Computed values

According to PBEsol, Sc7MoN8 [P4/mmm, #123] (large pair separation) (remark: doubtful) has an interaction energy of the pair (negative for attraction) of 0.121 eV. When HgS (F-43m) is measured, the optical gap is 0.54 eV (film, absorption edge from transmission and reflection). According to HSE06, Cl substituting for S in beta-HgS [F-43m] (1 in 16) has a calculated widest gap near the Fermi level of 0.348 eV and a calculated gap between filled and empty levels of 0.000 eV. According to HSE06, the (11-20) facet of CoAg3Cu2 [P3m1, #156] (film 5.4 angstroms in thickness) has a density of states within about 0.2 eV of the Fermi level of 0.284 states/eV per atom and a largest spin moment on one atom of 2.066 μB. According to HSE06, the (101) surface of ScCuOS [P4/nmm] (16.5 Å film) (remark: doubtful: it includes the strain energy of another functional's geometry) has a surface energy of 0.05 J/m2. At the v2-sregTM level, the (0 1 0) facet of Pd2Au3Sn2 [C2/m, #12] (film 3.5 angstroms in thickness) shows a work function of 4.62 eV. At the r²SCAN level, a neutral gold vacancy defect in Pd5AuIn4 [P4/mmm, #123] (supercell size: 40 atoms) shows a mean outward shift of the defect site's first shell of neighbours of -0.043 Å and a largest shift of a host atom of 0.075 Å. According to MACE-MPA-0 (machine-learned potential), RhNi2Si3 [P4/mmm, #123] has a volume of 11.8 Å³/atom. At the HISS level, the (0 1 0) facet of Mg2ZnO3 [Ama2, #40] (film 7.9 angstroms in thickness) shows a calculated smallest direct gap of 4.726 eV.